Computed values

Sn(NH3)Br2 (Cm, No. 8)
functional: the Bethe-Salpeter equation (on r2SCAN's bands)
lowest singlet exciton binding energy from the Bethe–Salpeter equation: 0.526 eV
splitting between the lowest singlet and the lowest bright exciton: 0.000 meV
E(first non-dark singlet) − E(S_1): 0.000 meV
total oscillator strength of the lowest bright exciton: 5.28 per nm³
oscillator strength of the first bright exciton along its strongest polarization direction: 15.8 per nm³
singlet–triplet energy gap ΔE_ST: 372.2 meV

Li2In3Si2As (Imm2, No. 44)
functional: HSE06 hybrid DFT
computed minimum vertical gap between the valence and conduction bands: 0.77 eV

Ni2SbTe2 (0001) (P6_3/mmc, No. 194), no spin
functional: r2SCAN meta-GGA
work function: 4.85 eV

Mg2SiO4 (R-3, No. 148)
functional: r2SCAN, at 300 K with vibrations
equilibrium volume at room temperature (r2SCAN + phonons): 12.53 Å³/atom
lab value: Mg2SiO4 (Pnma): volume = 10.37 Å³/atom (diffraction)

Pb2LaMo3O12 (P-1, No. 2)
functional: r2SCAN+U
bulk modulus B_0: 75 GPa

Rb3CuO2F2 (Immm, No. 71)
functional: HSEsol
atomic volume: 19.4 Å³/atom

ordered Ga0.25Al0.75Sb (I-42m, No. 121)
functional: HSE06 hybrid DFT
computed minimum vertical gap between the valence and conduction bands: 1.66 eV

VMn (Pm-3m, No. 221)
functional: r2SCAN meta-GGA
E_form: -0.22 eV/atom

Cd6InSb4I3 (I-4m2)
functional: r2SCAN+rVV10
magnetic moment per atom: 0.00 μ_B/atom

CuBe2CoO4 (I-4)
functional: r2SCAN+U
magnetic moment per atom: 0.00 μ_B/atom

β-TeO3
functional: r2SCAN meta-GGA
atomic volume: 11.5 Å³/atom
lab value: volume = 11.35 Å³/atom (diffraction)

CaAu6Bi2 (P-3m1, No. 164)
functional: DFT (PBEsol)
atomic volume: 21.5 Å³/atom

LiW3O5N (Cmc2_1, No. 36), temperature: 300, mass of: Li, mass: 1.0
functional: Boltzmann equation in r2SCAN+U, with Li's mass set to 1
average lattice thermal conductivity at room temperature (BTE, r2SCAN+U) with the atomic mass of one element changed: 31.00 W/mK
largest eigenvalue of the κ_l tensor at room temperature (Peierls–Boltzmann equation, r2SCAN+U, mass of one species rescaled): 47.14 W/mK
lowest directional κ_L at room temperature (r2SCAN+U, phonon BTE, one element's mass altered): 1.09 W/mK
κ_L,max/κ_L,min at room temperature with the mass of one element modified (r²SCAN+U, BTE): 43.27
average isotopically pure lattice thermal conductivity at room temperature (BTE, r2SCAN+U, atomic mass of one element modified): 31.49 W/mK
mean phonon Γ/ω at room temperature (r2SCAN+U BTE, atomic mass of one species altered): 2.65 %

MoSiC2 (R3m, No. 160)
functional: r2SCAN meta-GGA
bulk modulus B_0: 273 GPa

In4P2Te2Se (Imm2, No. 44)
functional: r2SCAN+rVV10
density: 5.28 g cm⁻³
cohesive energy of the solid: 3.24 eV/atom

α-Si3N4, gap: HSE06, wavelength: 589, thickness: 500
functional: an independent-particle absorption spectrum (r2SCAN, shifted to HSE06's gap)
computed absorption onset relative to the band gap: 0.43 eV
refractive index at 589 nm: 1.98
optical anisotropy Δn (589 nm): 0.011
lab value: refractive index = 2.1 (α, single crystal)